At the HSE06 level, tetragonal Mg4KPAs2 in No. 123 (pressurized to 3 GPa) shows a volume of 23 Å³ per atom.
At the MACE-MPA-0 (machine-learned potential) level, D03 Fe3Ge (ε_biax = +1% in the (110) plane) shows a volume of 12 Å³ per atom. When unstrained Fe3Ge (P63/mmc) is measured, the volume is 12.21 Å³/atom (diffraction).
At the GLLB-SC level, monoclinic AlRbP in No. 12 (+1.6% [010] uniaxial strain, lateral dimensions fixed) shows an electron effective mass of 0.53 electron masses.
At the r2SCAN level, hexagonal Sn3YN4 in No. 194 shows a formation energy of -0.1 eV per atom.
According to PBEsol, Mn2FeSn in P4/mmm has a magnetic moment of 1.5 μB per atom. Experimentally, Mn2FeSn (alloy, P63/mmc) has a saturation moment per atom of 1.045 μB (5 K, neutron powder diffraction).
According to PBEsol, orthorhombic PtGeTe in No. 29 (remark: without LO-TO splitting) has a highest zone-center phonon of 236 cm⁻¹.
According to r2SCAN, hexagonal AlMo2N in No. 194 has a volume of 13 Å³ per atom.
According to rev-vdW-DF2, ZrSn4S4Se6 in P3m1 has an onset of strong absorption (10 per μm) of 1.536 eV, a reflectance at 589 nm of 38.67 %, a refractive index at 589 nm of 3.743, an extinction coefficient at 589 nm of 1.385, a refractive index at 193 nm of 1.277 and an extinction coefficient at 193 nm of 2.400.